Computed values

* ordered Sn0.5Si0.5Se2 (C2): PBEsol volumetric mass density 4.191 g/cm3, average nearest-neighbor distance ⟨d_NN⟩ 2.354 Å, a-axis lattice constant 5.782 Å, b-axis lattice constant 11.75 Å, c-axis lattice parameter 10.84 Å, β (conventional cell) 95.32 °
* ordered CdS0.25Se0.75 (Cm): PBEsol m_e* 0.07 m0
* ordered Sn0.5Ge0.5N (I-42d), 3 GPa: PBE D(E) averaged from about 0.2 eV below to about 0.2 eV above E_F 0.019 states/eV per atom
* Zr5TiN6 (Pmmm), -2% biaxial strain in the (001) plane: r2SCAN longest Zr bond length in the first coordination shell 2.305 Å, lattice strain perpendicular to the (001) planes 1.337 %
* Co1 Fe1 Ni1 Pt1 (Pmmm), +0.75% (001) biaxial strain: WC total magnetic moment per atom 1.41 Bohr magnetons per atom; vs experiment: unstrained Fe0.25Co0.25Ni0.25Pt0.25 (alloy, Fm-3m): saturation moment per atom 1.456 μB (50 K, isothermal magnetization curve)
* Cu2InGaO4 (P2/m): PBEsol atomic volume 12.3 Å³/atom
* Sr3Fe2O5Br2 (I4/mmm): r2SCAN computed bandgap 0.00 eV
* paraelectric LiNbO3, 20 GPa: rev-vdW-DF2 computed bandgap 2.72 eV; vs experiment: LiNbO3 (R3c) at ambient pressure: band gap 4.19 eV (ultraviolet reflectivity)
* Ba2 O6 Pb1 Ti1 (P4/mmm), 16 GPa: PET-OMat-S (machine-learned potential) atomic volume 13.4 Å³/atom
* N1 Zr1 (P63/mmc), -1.5% biaxial strain in (11-20), no Poisson relaxation: LDA minimum optical phonon frequency ω_min at the Γ point (imaginary modes negative) 198.6 cm-1
* ScYAl2N4 (P2/m): PBEsol atomic volume 10.5 Å³/atom
* Sb4Se3Te3 (P-1): PBE+D3(BJ) (remark: doubtful: it relaxed to a cell whose proportions differ from the given one's by over 8%) minimum optical phonon frequency ω_min at the Γ point (imaginary modes negative) 37.76 cm-1
* S1 Se1 Sn1, two-dimensional structure, uniaxial strain ε_yy = +2.25%, y in-plane and ⊥ shortest lattice vector: PBE electron affinity (EA) 5.40 eV
* Ba1 Nb2 O6 Sn1 (P4/mmm), -3% (001) biaxial strain: PBEsol (remark: doubtful) ΔE vs. the undeformed cell 34.17 meV atom⁻¹
* ordered In0.6Ga0.4As0.4Sb0.6 (Cm), uniaxially strained by -0.75% along [100]: PBEsol ΔE vs. the undeformed cell 0.446 meV atom⁻¹, tension-positive uniaxial stress -0.608 GPa
* ordered GaTe0.5Se0.5 (P3m1): r2SCAN+D3(BJ) volumetric mass density 5.244 g/cm3, average nearest-neighbor distance ⟨d_NN⟩ 2.495 Å, a-axis lattice constant 3.921 Å, c-axis lattice parameter 16.46 Å, Ga-site bond length averaged over the 4 nearest neighbours 2.530 Å
* hexagonal diamond Si (P63/mmc), -1% (10-10) biaxial strain: LDA minimum optical phonon frequency ω_min at the Γ point (imaginary modes negative) 92.46 cm-1
* Cu2 Ga1 Ir1 (Fm-3m), 20 GPa: PET-OMAD-S (machine-learned potential) atomic volume 11.7 Å³/atom
* Hf1 S3 Te1 W1 (P3m1): LDA D(E) averaged from about 0.2 eV below to about 0.2 eV above E_F 0.440 states/eV per atom
* Co2 Mn1 Pb2 Ru1 (P-3m1): revPBE D(E) averaged from about 0.2 eV below to about 0.2 eV above E_F 0.544 states/eV per atom, spin polarization ratio near the Fermi energy 17.15 %, highest spin moment of any atom 3.470 μ_B
* ordered SnS0.25Se0.5Te0.25 (Pmm2): r2SCAN (remark: doubtful: it includes the strain energy of another functional's geometry) formation energy per atom -0.33 eV atom⁻¹
* Si4 Ti1 W1 (Amm2): PET-MAD-S 1.6 (machine-learned potential) Hill shear modulus 94.71 GPa, Young's modulus (Voigt–Reuss–Hill average) 237.2 GPa, Poisson's ratio (Voigt–Reuss–Hill average) 0.252, polycrystalline longitudinal sound velocity 6.423 km/s, transverse acoustic velocity v_T in polycrystalline form 3.699 km/s, Debye temperature from elastic constants 510.4 K
* ordered Hf0.5Ti0.5O2 (P-421m), +1% [100] uniaxial strain, lateral dimensions fixed: PBE computed lowest direct bandgap 2.411 eV
* Li (Fm-3m): r2SCAN atomic volume 20.3 Å³/atom; vs experiment: volume 21.35 Å³/atom (diffraction)